- tetragonal Sr2Cu3O4Br2 (space group No. 139): PBEsol volume 18 Å³ per atom; vs measured: volume 18.22 Å³/atom (diffraction)